PBE+D3(BJ) run on wurtzite gallium nitride, -0.75% biaxial strain in the (0001) plane finished: theoretical minimum vertical band gap = 1.752 eV [observed: unstrained GaN (2H, P63mc): band gap 3.4 eV]
DFT-LDA run on monoclinic HfS3 (hafnium trisulfide) (P21/m), +3% biaxial strain in the (001) plane (remark: doubtful) finished: average electron effective mass = 0.66 m_e
r²SCAN run on hexagonal NbAl5 (P6322) (remark: doubtful: it includes the strain energy of another functional's geometry) finished: ΔEf = -0.24 eV per atom
GGA-PBE run on tetragonal SnAs2S2Te2 (I-4m2) finished: ΔEf = 0.12 eV per atom
GGA-PBE run on tetragonal CaMn2Pb2 (I4/mmm), spins alternating (110) planes finished: average volume per atom = 25.0 Å^3/atom
PBE+D3(BJ) run on monoclinic VCl2 (vanadium(II) chloride) (C2/m), +4.5% shear strain between [010] and [001] finished: maximum site-projected spin moment = 2.474 μB, strain energy = 1.112 meV per atom, shearing stress = 0.402 GPa
GGA-PBE run on trigonal Sn2GeSeTe2 (P3m1) finished: elastic stiffness c33 = 32.03 GPa, elastic stiffness c44 = 19.43 GPa, Poisson's ratio (Voigt–Reuss–Hill average) = 0.245, aggregate compressional wave velocity VP = 3.076 km/s, S-wave velocity of the polycrystalline material = 1.787 km/s, θD from elastic constants = 189.0 K
SevenNet-0 (machine-learned potential) run on Ruddlesden-Popper strontium orthotitanate finished: average volume per atom = 14.0 Å^3/atom [observed: volume 13.58 Å³/atom (diffraction)]
rev-vdW-DF2 run on trigonal SbBN2 (P-3m1) finished: theoretical minimum vertical band gap = 2.194 eV
SevenNet-l3i5 (machine-learned potential) run on tetragonal MnFeNi6 (P4/mmm) finished: average volume per atom = 11.1 Å^3/atom
LAK run on monoclinic ScInAl2N4 (P2/m) (remark: doubtful) finished: average electron effective mass = 0.62 m_e
EAM (force field) run on monoclinic AgCuAl2 (P2/m), +1.2% biaxial strain in the (001) plane (remark: doubtful: it relaxed to a cell whose proportions differ from the given one's by over 8%) finished: average volume per atom = 15.8 Å^3/atom
PBE+D3(BJ) run on cubic Rb3CsCl3I (Pm-3m), +2% uniaxial strain along [110] finished: theoretical energy gap = 4.35 eV
GGA-PBE run on orthorhombic Cd2HgS3 (Imm2), -1.5% biaxial strain in the (001) plane finished: average volume per atom = 26.3 Å^3/atom
HSEsol run on Li6CoCl8 (Fm-3m) finished: net magnetic moment μ = 0.20 μB/atom
GGA-PBEsol run on PdCoO2 delafossite, -1.5% uniaxial strain along [11-20], other dimensions held finished: average distance from each atom to its closest neighbor = 1.900 angstrom, shortest O nearest-neighbour distance = 1.874 angstrom, largest O–ligand distance in the first coordination shell = 1.976 angstrom
r2SCAN+D3(BJ) run on cubic GaSb (gallium antimonide) (F-43m), on the lattice of InSb (remark: without LO-TO splitting) finished: maximum zone-center phonon frequency (no LO-TO splitting) = 176 cm⁻¹ [observed: unstrained GaSb (zinc blende, F-43m): highest zone-centre phonon 225.6 cm⁻¹ (Raman scattering)]
optB88-vdW run on monoclinic Ge2Sc2Te5 (Cm) (remark: doubtful) finished: average electron effective mass = 0.80 m_e
LDA (VWN) run on orthorhombic CoPt2Si6 (Immm) finished: total density of states (TDOS) at EF = 0.158 states/eV per atom
DFT-LDA run on orthorhombic HfS2 (hafnium disulfide) (Pca21) finished: volumetric mass density = 7.204 g/cm³, average distance from each atom to its closest neighbor = 2.485 angstrom, lattice parameter a = 6.272 angstrom, lattice constant b = 5.923 angstrom, c = 6.022 angstrom, min. NN distance for Hf = 2.443 angstrom [observed: HfS2 (hexagonal, P-3m1): density 6.03 g/cm³ (theoretical density)]
PET-MAD-S 1.6+D3(BJ) (machine-learned potential) run on beta-bismuth monoiodide, +4.5% biaxial strain in the (001) plane finished: average volume per atom = 43.1 Å^3/atom [observed: unstrained BiI (C2/m): volume 39.78 Å³/atom (diffraction)]
SevenNet-l3i5 (machine-learned potential) run on rhombohedral NaCu3O2 (R-3m) finished: average volume per atom = 15.0 Å^3/atom
DFT-LDA run on ZrSnSe4 (P2/m), on the lattice of ZrPtSe4 finished: electronic density of states near the Fermi level (within about 0.2 eV) = 0.162 states/eV per atom
PET-OMat-S (machine-learned potential) run on tetragonal K2ZrWO6 (P4/mmm) finished: average volume per atom = 13.8 Å^3/atom